Calculated properties

r2SCAN+rVV10 run on Co₃Pd in P4/mmm, neutral Co monovacancy (next to 8 Co and 4 Pd), 32-atom cell, Co-rich growth conditions (remark: doubtful: it includes the strain energy of another functional's geometry) finished: defect formation enthalpy ΔH_f = 1.64 eV
SCAN+rVV10 run on CaMg₄Pd₂ in P4₂/mnm, (0 0 1) surface plane, 6.6 Å thin film (remark: doubtful: it includes the strain energy of another functional's geometry) finished: γ_surf = 1.10 J m-2
GGA-PBEsol run on Ba₄Sr₂Ca₃ in C2/m, (0 1 0) surface plane, 9.3 Å thin film finished: density of states within about 0.2 eV of the Fermi energy = 1.577 states/eV per atom
DFT-LDA run on NiSO₄ in Cmcm, neutral interstitial O, supercell size: 48 atoms (remark: not the ground state) finished: calculated widest band gap in the vicinity of the Fermi level = 0.224 eV, calculated energy of the lowest unoccupied state relative to the highest occupied state = 0.224 eV
r2SCAN meta-GGA run on Ru₉Ir in P6̄m2, Au replacing Ru (site 3 of 5), with 2.78% gold (remark: doubtful: the average over energy may be far from the value at the Fermi level itself, and can even change the other way) finished: density of states within about 0.4 eV of the Fermi energy = 0.836 states/eV per atom
HISS run on AgInPtO4 in Imma, Au substituting for Ag, 1 in 4 finished: calculated widest band gap in the vicinity of the Fermi level = 2.752 eV, calculated energy of the lowest unoccupied state relative to the highest occupied state = 2.752 eV
r2SCAN meta-GGA run on MnFe₃CoNi in P4mm, (1 1 0) surface plane, 6.9 Å thin film (remark: doubtful) finished: work function = 4.59 eV
TASK run on PtS₂ in R3̄m, 2D sheet, 3 layers thick finished: electron affinity (EA) = 4.48 eV
GGA-PBEsol run on ordered Sc₀.₅Al₀.₅N in Pm, Si replacing Al (site 3 of 4), 1 in every 8 substituted finished: substitution energy E_sub = 1.29 eV
r2SCAN+D3(BJ) run on Rb₂AsOF₅ in I4mm finished: calculated smallest direct gap = 4.244 eV
HSEsol run on Y₃ZrO in Pm3̄m, neutral interstitial Y, supercell size: 40 atoms finished: density of states within about 0.4 eV of the Fermi energy = 0.864 states/eV per atom
r2SCAN+SOC run on NiGa4Al in I4/mcm, Zn substituting for Ga, 1 in 16 (remark: doubtful) finished: substitution energy E_sub = 0.21 eV
r2SCAN+D3(BJ) run on La₃ZnN in R3̄c, (112̄0) surface plane, 10.6 Å thin film (remark: doubtful: it includes the strain energy of another functional's geometry) finished: γ_surf = 1.16 J m-2
HSE06+D3 run on Ga₂Te₅ in P1̄ finished: calculated band gap E_g = 0.86 eV [experimental value: Ga2Te5 (I4/m): smallest direct gap 1.36 eV (film, optical absorption corrected for scattering)]
DD-RSH-CAM run on Cs₄HBr₃ in Cmmm finished: calculated widest band gap in the vicinity of the Fermi level = 5.929 eV, calculated energy of the lowest unoccupied state relative to the highest occupied state = 5.929 eV
v2-sregTM run on YSc₂CuAl₃Ge₂ in Amm2, (1 1 0) surface plane, 7.6 Å thin film finished: density of states within about 0.2 eV of the Fermi energy = 0.558 states/eV per atom
GGA-PBEsol run on BaPt₂Al₂ in P4/nmm, (1 0 0) surface plane, 8.9 Å thin film finished: γ_surf = 0.94 J m-2
r2SCAN meta-GGA run on stannite Cu₂ZnSnS₄ finished: elastic constant C44 = 43.99 GPa, Poisson's ratio (Voigt–Reuss–Hill average) = 0.319, aggregate compressional wave velocity V_P = 5.104 km s⁻¹, isotropic aggregate V_S = 2.631 km s⁻¹, Debye temperature from elastic constants = 324.2 K [experimental value: Cu2ZnSnS4 (I-4): Debye temperature 302 K (single crystal, calorimetric, heat capacity below 7 K)]
rSCAN run on Ga4B2As5Sb in P3m1, Sn substituting for As (site 4 of 5), 20% Sn (remark: doubtful: the cell isn't fully relaxed) finished: calculated energy of the lowest unoccupied state relative to the highest occupied state = 0.000 eV
BEEF-vdW run on BaCu3O4 in Cmmm, Lu substituting for Ba, 1 in 4 (remark: doubtful: the moment doesn't fit the electron count, so bands are partly filled on this k-mesh) finished: net spin magnetization integrated over the cell = 3.258 Bohr magnetons, maximum site-projected spin moment = 0.380 Bohr magnetons
GGA-PBEsol run on Co₅NiSe₈ in I4̄m2, neutral Se monovacancy (next to 4 Co), supercell size: 28 atoms finished: density of states within about 0.4 eV of the Fermi energy = 0.683 states/eV per atom, spin polarization near the Fermi level = -8.38 %, net spin magnetization integrated over the cell = 2.375 Bohr magnetons, maximum site-projected spin moment = 1.447 Bohr magnetons
DFT-LDA run on HfO₂ in Pmn2₁, (1 0 0) surface plane, 8.5 Å thin film finished: electron affinity (EA) = 2.61 eV [experimental value: HfO2 (phase not stated): electron affinity 2.5 eV]
GGA-PBEsol run on O3-NaCoO₂ in R3̄m, (112̄0) surface plane, 7.2 Å thin film (remark: doubtful) finished: γ_surf = 1.53 J m-2
rev-vdW-DF2 run on ZrSnS₄ in C2/c finished: atomic volume = 23.0 A^3/atom